Simulation summary

Q: What does DFT (PBEsol) give for orthorhombic CrNiTe₂(010) (Imm2, No. 44) (film 17.1 angstroms in thickness)?
A: The computed bandgap is 0.00 eV.

Q: What does BLYP give for 2H-elemental silicon(101̄0) (10.0 Å thick hydrogen-passivated film)?
A: The computed bandgap is 1.02 eV.
In the lab, bulk Si (4-layer polytype, P63/mmc) shows a band gap of 1.2 eV (optical transmission).

Task: estimate the LDA+U result for cubic nickelous oxide(001) (Fm3̄m, No. 225) (film 4.1 angstroms in thickness) (remark: not the ground state).
Answer: computed bandgap 1.36 eV
Measurements on bulk NiO (rock salt, Fm-3m) find a band gap of 4.1 eV (ceramic, diffuse reflectance spectroscopy).

Task: estimate the PBE0@PBE result for beta-trisilicon tetranitride(0001) (film 4.4 angstroms in thickness).
Answer: computed bandgap 3.35 eV
Experimentally, bulk Si3N4 (amorphous) has a band gap of 5.0 eV (298 K).

Q: What does HSE06+D3(BJ) give for wurtzite boron monophosphide(101̄0) (film 8.3 angstroms in thickness)?
A: The computed bandgap is 1.44 eV.
Experimentally, bulk BP (adamantine, F-43m) has a band gap of 2.0 eV (300 K).

Q: What does MS2 give for zinc-blende AlAs (F-43m)?
A: The computed bandgap is 1.80 eV.
Experimentally, it has a band gap of 2.15 eV (300 K).

Q: What does HSE06 hybrid DFT give for the (110) surface of SrCaPCl (P4/mmm) (12.1 Å film)?
A: The computed bandgap is 1.51 eV.

Task: estimate the DFT-LDA result for monoclinic iridium(IV) selenide (C2/m, No. 12).
Answer: computed bandgap 0.00 eV
Experiment gives IrSe2 (Pnma) an optical gap of 1.0 eV (300 K, direct, approximate).